DFT results

When AlBN2 (space group Pmn2_1) is calculated with LDA, the ΔE_f is -1.42 eV per atom.
We ran PBE+U on the rhodium cobalt oxide RhCo3O6 (space group Pc) and found that its a is 5.404 Å, its lattice constant b is 5.090 Å, its unit cell dimension c is 7.357 Å and its lattice parameter β (conventional cell) is 95.10 degrees.
We ran GGA-PBE on rock-salt VC (space group Fm-3m) and found that its density of states within about 0.2 eV of the Fermi energy is 0.571 states/eV per atom, its avg. Fermi velocity v_F is 4.620 10⁵ m/s, its Hill-averaged shear modulus G_H is 210.6 GPa, its Hill-averaged Young's modulus is 514.1 GPa, its c11 is 641.4 GPa and its c12 is 139.2 GPa. When VC (Fm-3m) is measured, the shear modulus is 163 GPa (polycrystal, 298 K) and the Young's modulus is 430 GPa (polycrystal, ultrasonic).
We ran LDA on the scandium indium aluminum nitride ScInAlN3 (space group P3m1) (remark: doubtful) and found that its direction-averaged hole mass m_h (harmonic mean) is 0.704 m_0.
When Ti2SrB2O7 (space group R32) is calculated with r²SCAN, the volumetric mass density is 2.768 g/cm3, the average nearest-neighbour interatomic distance is 1.586 Å, the a is 5.107 Å, the unit cell dimension c is 25.26 Å and the avg. NN distance at the Ti site (4 neighbors) is 1.925 Å.
We ran rVV10 on Mo4Se3Te5 (space group Pm) (+3% uniaxial strain along [010]) (remark: doubtful: the average over energy may be far from the value at the Fermi level itself, and can even change the other way) and found that its density of states within about 0.4 eV of the Fermi energy is 0.377 states/eV per atom.
When a 2D sheet of GeSnSSe3 (on the lattice of TiSnSSe3) is calculated with r2SCAN+SOC (remark: doubtful), the EA is 5.74 eV.
We ran LDA on the aluminum indium nitride AlInN2 (space group Cm) (+1.5% biaxial strain in the (001) plane) and found that its electron effective mass is 0.16 m_0.